Calculated properties

Crystal & Symmetry & Case & Method & Remark & Result & experiment \\
\hline
WMoS$_8$ & Amm2 & carriers: holes & DFT-HSE06 & or more & m$_h$* in the heaviest direction (HSE06) 50 m_e & - \\
NaLiB$_2$C$_2$ & P6$_3$/mmc & - & DD-r2SCANH & - & calculated E$_{gap}$ 1.65 eV & - \\
InAl$_4$N$_5$ & Pna2$_1$ & - & DFT-HSE06 & - & calculated minimum direct band gap 4.22 eV; calculated band gap in the presence of spin-orbit coupling 4.22 eV; ρ 4.33 g/cc; ΔE vs. competing phases 33 meV atom⁻¹ & Al0.8In0.2N (alloy, P63mc): band gap 4.24 eV (film, along c, 300 K, spectroscopic ellipsometry), band gap 4.44 eV (film, in the basal plane, 300 K, spectroscopic ellipsometry) \\
CoSc$_2$Ta$_3$O$_6$F$_{12}$ & P$\bar{3}$ & - & r2SCAN+rVV10 & - & ρ 5.12 g/cc; ΔE vs. competing phases 48 meV atom⁻¹; E$_{coh}$ 6.15 eV/atom & - \\
CuAu-type NiPt & - & - & DFT-r2SCAN & - & largest local moment 0.98 μB; magnetization 0.57 T; magnitude of the spin polarization at the Fermi level 61 %; E(lowest non-FM order) − E(FM) 36 meV per magnetic atom & Ni0.5Pt0.5 (alloy, Fm-3m): ordered moment 0.28 μB (for Ni, magnetic diffuse neutron scattering), saturation moment per atom 0.22 μB (average moment per atom) \\
Ba$_3$GaN$_3$ & P2$_1$/c & - & HSEsol & - & calculated minimum direct band gap 2.35 eV; ρ 6.47 g/cc; ΔE vs. competing phases 46 meV atom⁻¹ & - \\
CdZnBr$_4$ & I4$_1$cd & - & DFT-HSE06 & - & calculated minimum direct band gap 4.14 eV & - \\
Pd4Ag3Hg & Pmmm & (010) surface & DFT-r2SCAN & - & specific surface energy 1.25 J/m2 & - \\